First-principles data

Compound & Space group & System & Functional & Result & expt. \\
\hline
monoclinic Ca4LaCo5 & P21/m, #11 & - & DFT (PBE) & volume 22.6 Å³ per atom & - \\
monoclinic V2ReOsO8 & P21/m, #11 & - & PBE+U & lattice constant a 5.787 Å; lattice constant b 6.621 Å; lattice constant c 7.406 Å; β of the conventional cell 112.9 ° & - \\
Ga3AlP3Sb & Pmm2 & - & DFT (LDA) & hole mass (harmonic mean over directions) 0.175 m_e & - \\
WMoS3Te & P3m1 & - & PBE+D3(BJ) & formation energy -0.72 eV per atom & - \\
trigonal GaAlN2 & P3m1, #156 & +2.4% (0001) biaxial strain & HSE06@PBE & calculated band gap 3.81 eV & - \\
hexagonal Ti3Co3Ge2Si & P-6, #174 & - & DFT (LDA) & magnetic moment 0.00 μB per atom & - \\
hcp silver & - & - & PBEsol+D3(BJ) & volume 16.0 Å³ per atom & volume 17.81 Å³/atom (diffraction) \\
cubic RuFe & Pm-3m, #221 & - & DFT (LDA) & bulk modulus 278 GPa & - \\